Q: What does r2SCAN+rVV10 give for HBO2 (#4)?
A: The E_exf per unit area is 34.8 meV/Å².

Task: estimate the hybrid DFT (HSE06) result for RbMgP (P4/nmm).
Answer: calculated band gap 2.29 eV

Q: What does r2SCAN+U give for strontium lead nickel oxide (SrPb2NiO6) (#146)?
A: The enthalpy of formation is -1.53 eV per atom.

Task: estimate the r2SCAN+U+rVV10 result for MnThI6 (P-31c).
Answer: enthalpy of formation -1.17 eV per atom

Task: estimate the DFT (r2SCAN) result for Pd2CdZn (I4/mmm) (no spin).
Answer: average volume per atom 15.5 Å³/atom

Experiment gives HgCd(SCN)4 (I-4) a band gap of 3.27 eV.
Task: estimate the hybrid DFT (HSE06) result for HgCd(SCN)4 (#82).
Answer: calculated direct gap Eg^dir 3.73 eV

Q: What does DFT (r2SCAN) give for Hf3O4F4 (Cmmm)?
A: The enthalpy of formation is -3.90 eV per atom.

Task: estimate the r2SCAN+rVV10 result for cesium palladium chloride (Cs2PdCl6) (#225).
Answer: calculated density 3.75 g/cc, ΔE vs. competing phases -76 meV/atom and crystal binding energy relative to isolated atoms 3.07 eV per atom

Q: What does r2SCAN+rVV10 give for Rb2La2ZnTe5 (C2/m)?
A: The magnetic moment is 0.00 μB/atom.

Q: What does DD-r2SCANH with spin-orbit coupling give for Ba2Ca(BO3)2 (#166)?
A: The calculated band gap is 7.65 eV.

Task: estimate the DFT (PBE) result for AgBaLaTe3 (Cmcm).
Answer: calculated density 6.05 g/cc, ΔE vs. competing phases -40 meV/atom and crystal binding energy relative to isolated atoms 4.00 eV per atom

Q: What does DFT (r2SCAN) give for strontium lanthanum copper oxide (Sr2La2Cu3O10) (#139)?
A: The enthalpy of formation is -2.17 eV per atom.

Task: estimate the DFT (PBE) result for gadolinium manganese chloride (Gd3Mn3Cl) (#187).
Answer: magnetic moment 3.18 μB/atom

Q: What does r2SCAN+U give for CoTcO4 (C2/m)?
A: The highest magnetic moment on any atom is 2.52 μ_B, the magnetization is 0.00 T and the energy change from FM to the most stable non-FM ordering is -39 meV per magnetic atom.

Task: estimate the DFT (PBE) result for Ba2ZnF6 (I4/mmm).
Answer: enthalpy of formation -3.34 eV per atom

Task: estimate the r2SCAN linear response result for MnCuP (P4/nmm).
Answer: θCW (linear response) -3295 K